DFT results

ZnTi (P4/mmm)
functional: DFT (r2SCAN)
lattice parameter a: 2.857 angstrom
c lattice constant: 3.724 angstrom
crystallographic density Dx: 6.185 g/cm³
mean nearest-neighbour distance: 2.748 angstrom
separation of the closest pair of atoms: 2.748 angstrom

ordered Hf0.25Zr0.5Ti0.25S2 (P-3m1), As-for-S substitution (site 1 of 4), 1 of 24 replaced
functional: r²SCAN+D3(BJ)
lattice parameter a: 3.605 angstrom
c lattice constant: 23.02 angstrom
avg. dopant–NN distance (3 neighbors): 2.645 angstrom
per-atom volume change ΔV/V0: -0.712 %

ordered Sn0.5Ge0.5 (P-4m2)
functional: DFT (r2SCAN)
lattice parameter a: 4.330 angstrom
c lattice constant: 12.32 angstrom

MoWTaN3 (P3)
functional: DFT (r2SCAN)
lattice parameter a: 5.151 angstrom
c lattice constant: 2.879 angstrom

Ni7PdPt3 (P1)
functional: DFT (r2SCAN)
lattice parameter a: 4.478 angstrom
b: 5.782 angstrom
c lattice constant: 5.849 angstrom

thortveitite-type scandium pyrogermanate (C2/m)
functional: DFT (r2SCAN)
lattice parameter a: 6.567 angstrom
b: 8.701 angstrom
c lattice constant: 4.921 angstrom

W4VNb5 (P4/mmm)
functional: DFT (r2SCAN)
lattice parameter a: 3.218 angstrom
c lattice constant: 16.05 angstrom
crystallographic density Dx: 12.49 g/cm³
mean nearest-neighbour distance: 2.780 angstrom
separation of the closest pair of atoms: 2.763 angstrom

ordered Ga0.6Al0.4P0.4As0.6 (Cm), Te-for-P substitution (site 1 of 2), 1 of 6 replaced
functional: DFT (r2SCAN)
lattice parameter a: 13.23 angstrom
b: 4.009 angstrom
c lattice constant: 9.718 angstrom
avg. dopant–NN distance (4 neighbors): 2.687 angstrom
per-atom volume change ΔV/V0: 2.580 %

alpha-arsenic telluride (C2/m), Ag-for-As substitution (6-fold site), 1 of 12 replaced
functional: r²SCAN+D3(BJ)
lattice parameter a: 14.44 angstrom
b: 4.006 angstrom
c lattice constant: 9.993 angstrom
avg. dopant–NN distance (6 neighbors): 2.899 angstrom
per-atom volume change ΔV/V0: -1.566 %

Al12Mn (Im-3)
functional: DFT (r2SCAN)
lattice parameter a: 7.419 angstrom
observed: a = 7.5 Å (1/0 cubic approximant)

Pd3Ti (I4/mmm), Au-for-Pd substitution (site 2 of 2), 1 of 24 replaced
functional: DFT (r2SCAN)
lattice parameter a: 3.897 angstrom
c lattice constant: 7.851 angstrom
avg. dopant–NN distance (12 neighbors): 2.787 angstrom
per-atom volume change ΔV/V0: 0.461 %

Ta2Cr2O11 (R-3m)
functional: r²SCAN+D3(BJ)
lattice parameter a: 5.524 angstrom
c lattice constant: 24.16 angstrom
crystallographic density Dx: 5.008 g/cm³
mean nearest-neighbour distance: 1.715 angstrom
mean layer spacing: 8.054 angstrom

HfGe (Fm-3m)
functional: DFT (r2SCAN)
lattice parameter a: 5.417 angstrom
crystallographic density Dx: 10.49 g/cm³
mean nearest-neighbour distance: 2.708 angstrom
separation of the closest pair of atoms: 2.708 angstrom

AuNiBaP (P4/nmm)
functional: DFT (r2SCAN)
lattice parameter a: 3.914 angstrom
c lattice constant: 11.33 angstrom
crystallographic density Dx: 8.117 g/cm³
mean nearest-neighbour distance: 2.635 angstrom
separation of the closest pair of atoms: 2.254 angstrom

Mg4CuO5 (I4/mmm), Sb substituting for Cu, 1 in 5
functional: DFT (r2SCAN)
lattice parameter a: 2.998 angstrom
c lattice constant: 21.36 angstrom
avg. dopant–NN distance (6 neighbors): 2.004 angstrom
per-atom volume change ΔV/V0: 3.270 %

Sr2MgAg3Bi4 (C222), Na substituting for Sr, 1 in 6
functional: DFT (PBEsol)
lattice parameter a: 6.743 angstrom
b: 6.693 angstrom
c lattice constant: 12.36 angstrom
avg. dopant–NN distance (16 neighbors): 3.759 angstrom
per-atom volume change ΔV/V0: -0.525 %

Al4BaS7 (Pmn2_1), Se-for-S substitution (site 3 of 4), 1 of 14 replaced
functional: hybrid DFT (HSE06)
lattice parameter a: 15.04 angstrom
b: 6.266 angstrom
c lattice constant: 5.944 angstrom
avg. dopant–NN distance (2 neighbors): 2.355 angstrom
per-atom volume change ΔV/V0: 0.879 %

Mo6TaTi (P4/mmm)
functional: DFT (r2SCAN)
lattice parameter a: 4.481 angstrom
c lattice constant: 6.335 angstrom
crystallographic density Dx: 10.50 g/cm³
mean nearest-neighbour distance: 2.741 angstrom
mean interatomic distance between tantalum and its 8 nearest neighbouring atoms: 2.748 angstrom

triiron aluminide (Fe3Al) (P6_3/mmc)
functional: DFT (r2SCAN)
lattice parameter a: 5.169 angstrom
c lattice constant: 4.229 angstrom
crystallographic density Dx: 6.600 g/cm³
mean nearest-neighbour distance: 2.496 angstrom
separation of the closest pair of atoms: 2.467 angstrom
observed: Fe3Al (Fm-3m): density = 6.72 g/cm³

L10 NiFe (P4/mmm), Sn substituting for Ni, 12.5% Sn
functional: DFT (PBEsol)
lattice parameter a: 2.494 angstrom
c lattice constant: 3.642 angstrom
avg. dopant–NN distance (12 neighbors): 2.590 angstrom
per-atom volume change ΔV/V0: 5.018 %

GaLa3O6 (Cmc2_1), H-for-O substitution (site 1 of 4), 1 of 24 replaced
functional: hybrid DFT (HSE06)
lattice parameter a: 9.383 angstrom
b: 11.80 angstrom
c lattice constant: 5.692 angstrom
mean distance between the dopant and the closest atom: 2.134 angstrom
per-atom volume change ΔV/V0: 0.206 %

ordered ZnSe0.5Te0.5 (P-4m2), Sb-for-Se substitution, 1 of 8 replaced
functional: DFT (r2SCAN)
lattice parameter a: 4.186 angstrom
c lattice constant: 5.902 angstrom
avg. dopant–NN distance (4 neighbors): 2.583 angstrom
per-atom volume change ΔV/V0: 1.161 %

calcium nitride (Ca3N2) (C2/m)
functional: DFT (r2SCAN)
lattice parameter a: 14.87 angstrom
b: 3.777 angstrom
c lattice constant: 9.299 angstrom
crystallographic density Dx: 2.876 g/cm³
mean nearest-neighbour distance: 2.380 angstrom
cell angle beta (conventional cell): 100.5 °
observed: Ca3N2 (cubic, Ia-3): density = 2.67 g/cm³ (298 K)

Y6C2PS3 (C2/m)
functional: DFT (r2SCAN)
lattice parameter a: 6.603 angstrom
b: 11.43 angstrom
c lattice constant: 6.754 angstrom
crystallographic density Dx: 4.720 g/cm³
mean nearest-neighbour distance: 2.614 angstrom
cell angle beta (conventional cell): 109.1 °

CrCuSr2O3S (P4/nmm), Ni-for-Cu substitution, Ni doping level: 25%
functional: DFT (r2SCAN)
lattice parameter a: 3.893 angstrom
c lattice constant: 15.42 angstrom
avg. dopant–NN distance (4 neighbors): 2.364 angstrom
per-atom volume change ΔV/V0: -0.255 %

TiWP2 (P-3m1), Zr substituting for W, 1 in 9
functional: DFT (r2SCAN)
lattice parameter a: 3.277 angstrom
c lattice constant: 6.463 angstrom
avg. dopant–NN distance (6 neighbors): 2.555 angstrom
per-atom volume change ΔV/V0: 2.051 %

hexagonal-diamond Ge (P63/mmc)
functional: DFT (PBEsol)
lattice parameter a: 4.002 angstrom
c lattice constant: 6.598 angstrom
observed: Ge (P63/mmc): a = 3.986, c = 6.577 Å (nanostructure, synchrotron X-ray diffraction)

InZnRh4Sc2 (C2/m)
functional: DFT (r2SCAN)
lattice parameter a: 7.700 angstrom
b: 4.451 angstrom
c lattice constant: 7.716 angstrom
crystallographic density Dx: 9.081 g/cm³
mean nearest-neighbour distance: 2.660 angstrom
mean interatomic distance between indium and its 8 nearest neighbouring atoms: 2.749 angstrom

CuPt3Ba2Ge4 (C222)
functional: DFT (r2SCAN)
lattice parameter a: 6.382 angstrom
b: 6.408 angstrom
c lattice constant: 10.11 angstrom

Pd3TiCa2Sb4 (P-4m2)
functional: DFT (r2SCAN)
lattice parameter a: 4.445 angstrom
c lattice constant: 11.59 angstrom

NiHf6Se2 (P31m)
functional: DFT (r2SCAN)
lattice parameter a: 7.368 angstrom
c lattice constant: 3.574 angstrom

HgCd2SeTe2 (Cm)
functional: hybrid DFT (HSE06)
lattice parameter a: 15.06 angstrom
b: 4.552 angstrom
c lattice constant: 6.412 angstrom
crystallographic density Dx: 6.340 g/cm³
mean nearest-neighbour distance: 2.727 angstrom
cell angle beta (conventional cell): 115.2 °